Simulation summary

## Ba3BiAs4 in Immm, uniaxial strain ε = +1.5% along [001]
GGA-PBEsol results
remark: doubtful
N(E) within ~0.2 eV of E_F: 0.358 states/eV per atom

## VZrS2Se2 in P-3m1, P = 2 GPa
rev-vdW-DF2 results
largest local spin magnetic moment μ_spin: 1.014 Bohr magnetons

## ordered Zn0.5Cd0.5O2 in P2_1/c
HSE results
theoretical minimum vertical band gap: 3.911 eV

## GdAg2In in Pm-3m
mBEEF results
total magnetic moment per atom: 1.93 μ_B/atom

## Mn2CoPt in P4/mmm
PBEsol+DMFT results
largest long-lived d-shell local moment in the paramagnetic state: 3.616 Bohr magnetons
maximum instantaneous local moment of a d shell: 3.762 Bohr magnetons

## Zr2Mo2CN3 in Imm2, uniaxial strain ε = +0.5% along [010]
r²SCAN results
longest center-to-vertex distance in the C coordination polyhedron: 2.349 Å
average lateral strain: -0.132 %

## NbCo2Cu in I4/mmm
MACE-MPA-0 (machine-learned potential) results
minimum optical phonon frequency ω_min at the Γ point (imaginary modes negative): 165.3 cm⁻¹

## Ni3Si4 in C2/m, +1.2% biaxial strain in the (010) plane
r²SCAN results
energy relative to the unstrained structure: 3.306 meV atom⁻¹
mean biaxial stress (tension positive): 3.446 GPa

## pyrochlore Y2V2O7
r²SCAN results
volume per atom: 11.4 Å³ per atom

## NaIn2LaP2 in P-3m1
BLYP results
remark: doubtful: it includes the strain energy of another functional's geometry
formation energy from the elements: -0.30 eV atom⁻¹

## ordered PtSi0.5Sn0.5 in Fdd2, same cell size and shape as Pt2GeSn
optB88-vdW results
N(E) within ~0.4 eV of E_F: 0.400 states/eV per atom

## MnGeN2 (manganese germanium nitride) in P6_3/mmc
GGA-PBEsol results
minimum optical phonon frequency ω_min at the Γ point (imaginary modes negative): 62.48 cm⁻¹

## RbLaS2 in R-3m
r²SCAN results
volume per atom: 30.8 Å³ per atom
lab value: volume = 30.54 Å³/atom (293 K, diffraction)

## YCoGe2 in Cmcm
rMS-RPBEl results
N(E) within ~0.2 eV of E_F: 0.456 states/eV per atom

## Ta3W4 in R3m
r²SCAN results
formation energy from the elements: -0.08 eV atom⁻¹

## HgZn6Te7 in I-4m2
Stillinger-Weber (force field) results
incompressibility: 50 GPa

## CdPbSeTe in P4/nmm, same cell size and shape as CdHgSeTe
LAK results
theoretical band gap E_g: 0.00 eV

## YIn2AlN4 in I4/mmm
CAM-B3LYP results
theoretical minimum vertical band gap: 4.523 eV

## Sn2TaTe6 in C2/m
r2SCAN+rVV10 results
volume per atom: 31.4 Å³ per atom

## ScCuPb in P-62m
r²SCAN results
volume per atom: 19.9 Å³ per atom

## C14H8Se2 in Pbca, P = 2 GPa
HSE06+D3 results
longest center-to-vertex distance in the Se coordination polyhedron: 1.872 Å
(V − V_0)/V_0: -13.21 %

## ordered CdS0.2Se0.2Te0.6 in R3m, R3m-type order, 21% pairs of dissimilar atoms
r²SCAN results
formation energy from the elements: -0.61 eV atom⁻¹

## NbCo2 in P63/mmc, -1% uniaxial strain along [0001]
GGA-PBEsol results
lattice parameter a: 4.726 Å
unit-cell parameter c: 7.574 Å
mass density: 9.556 g/cm^3
mean nearest-neighbour distance: 2.470 Å
shortest Co–X distance (X in the first shell): 2.334 Å
longest center-to-vertex distance in the Co coordination polyhedron: 2.392 Å

## NiTa2Se6 in C2/m, P = 2 GPa
rVV10 results
volume per atom: 21.5 Å³ per atom

## SrRh2SiGe in Fmm2, Fmm2 site ordering
SG4 results
remark: doubtful: it includes the strain energy of another functional's geometry
total energy with respect to the I4mm-ordered phase: -0.381 meV atom⁻¹

## Bi2Te3O10 in C2/c, -2.25% biaxial (001) strain at constant perpendicular cell length
r²SCAN results
mean nearest-neighbour distance: 1.907 Å
shortest Bi–X distance (X in the first shell): 2.204 Å
longest center-to-vertex distance in the Bi coordination polyhedron: 2.530 Å

## PbGe3 in P-4m2
WC results
N(E) within ~0.2 eV of E_F: 0.118 states/eV per atom

## ordered ZnS0.5Se0.5 in R3m
r²SCAN results
hole effective mass (harmonic mean over directions): 0.334 m0

## NiRhPdGa in F-43m
WC results
total magnetic moment per atom: 0.19 μ_B/atom

## Ba4Mg3Li in P4/mmm
r²SCAN results
formation energy from the elements: -0.04 eV atom⁻¹

## Ag2AuIn4 in C2/m, same cell size and shape as Pd2AuIn4
AM05 results
N(E) within ~0.2 eV of E_F: 0.348 states/eV per atom

## CrRh6Au in P4/mmm
SevenNet-l3i5 (machine-learned potential) results
isotropic shear modulus μ (Hill approximation): 67.67 GPa
E_Hill: 186.3 GPa
c11: 318.3 GPa
c12: 248.2 GPa
c13: 217.4 GPa
c33: 281.6 GPa